At the DFT-PBE level, AuNiPdSn in P3m1 shows an electronic density of states near the Fermi level (within about 0.2 eV) of 0.527 states/eV per atom and an average Fermi velocity of 4.681 10⁵ m/s. At the SevenNet-0 (machine-learned potential) level, Ni3PdIn2 in I4mm shows a bulk modulus of 113 GPa. According to DFT (LDA), thortveitite-type In2Si2O7 has an effective mass of electrons of 0.37 m₀. At the SevenNet-l3i5 (machine-learned potential) level, Pb2TiNbO6 in P4/mmm (remark: without LO-TO splitting) shows a maximum zone-center phonon frequency (no LO-TO splitting) of 547 cm⁻¹. At the DFT (LDA) level, Y3AlN4 in P3m1 (remark: doubtful: it includes the strain energy of another functional's geometry) shows a formation energy of -1.72 eV atom⁻¹. According to Tersoff (force field), 10H-SiC in P3m1 (+2% uniaxial strain along [1-100]) has an E(ε) − E(0) of 5.586 meV/atom and a uniaxial tensile stress (negative in compression) of 9.089 GPa. According to rSCAN, Ta2HfC3 in I4/mmm (on the lattice of Ta2NbC3) has a theoretical energy gap of 0.00 eV. At the HSE06@PBE level, zinc-blende GaN in F-43m (+1.5% biaxial strain in the (001) plane) shows a theoretical lowest direct band-gap energy E_dir of 2.556 eV. Measurements on unstrained GaN (cubic, F-43m) find a band gap of 3.3 eV. At the GW (G₀W₀@PBE) level, TiSiO4 in Cmmm (+0.8% uniaxial strain along [100]) shows a theoretical energy gap of 2.71 eV. According to DFT-PBEsol, Y2In2AlN5 in R-3m (+2% biaxial strain in the (0001) plane) has an atomic volume of 12.8 Å³ per atom. According to DFT-PBE, ZrTiGe2 in Pmmn (at 9 GPa) has an electronic density of states near the Fermi level (within about 0.2 eV) of 0.364 states/eV per atom. At the DFT-PBE level, NiAg in P4/mmm shows a C33 of 153.9 GPa, a C44 of 71.28 GPa, a largest on-site spin moment of 0.319 μ_B, a Poisson's ratio νH in the Hill approximation of 0.348, an aggregate compressional wave velocity VP of 4.436 km/s and a polycrystalline shear wave velocity of 2.140 km/s. According to PET-MAD-S 1.6 (machine-learned potential), KAgGeF6 in F-43m has a lowest Γ-point phonon frequency excluding acoustic modes (imaginary reported as negative) of -51.17 cm⁻¹. According to DFT-PBE, SnSi3 in Pmma (+4.5% uniaxial strain along [010]) has a maximum first-shell Si–neighbour separation r_max of 2.605 Å and an avg. transverse strain εT of -1.304 %. At the DFT (r2SCAN) level, HfSe2 in P21/c (-1% biaxial strain in the (100) plane) (remark: doubtful) shows a mean clamped-ion dielectric constant of 11.63 and a directionally averaged long-wavelength refractive index of 3.411. When unstrained HfSe2 (CdI2 type, P-3m1) is measured, the electronic permittivity is 8.05 (in the basal plane, 298 K, infrared reflectance). When unstrained HfSe2 (P-3m1) is measured, the refractive index is 2.84 (at 589 nm, only one index listed). According to DFT-PBE, Hg2TeS in R-3m (remark: doubtful) has an electronic density of states near the Fermi level (within about 0.2 eV) of 0.504 states/eV per atom and an average Fermi velocity of 5.565 10⁵ m/s. According to MACE-MPA-0 (machine-learned potential), PtNiCu2 in R-3m has a lowest Γ-point phonon frequency excluding acoustic modes (imaginary reported as negative) of 62.63 cm⁻¹. According to rev-vdW-DF2, NbSnS4 in P-6m2 has an atomic volume of 20.6 Å³ per atom. According to GW (G₀W₀@PBE), MoSeTe in R3m (+2% biaxial strain in the (0001) plane, other dimensions held) has a theoretical energy gap of 0.79 eV. At the rVV10 level, BaZrTe3 in Pnma (remark: doubtful: it includes the strain energy of another functional's geometry) shows a formation energy of -1.22 eV atom⁻¹. At the DFT-PBE level, Li2TaNbO6 in R3 shows an atomic volume of 10.8 Å³ per atom. At the MACE-MPA-0 (machine-learned potential) level, löllingite (FeAs2) shows an atomic volume of 14.9 Å³ per atom. Experiment gives FeAs2 (Pnnm) a volume of 15.24 Å³/atom (diffraction). According to DFT-PBEsol, Sr2ZrRuO6 in I4/m has an atomic volume of 12.8 Å³ per atom. According to DFT-PBEsol, Ti2Al3 in R-3m (on the lattice of Co2Al3) has a ρ × λ parallel to the c axis of 11.73 10⁻¹⁶ Ω m².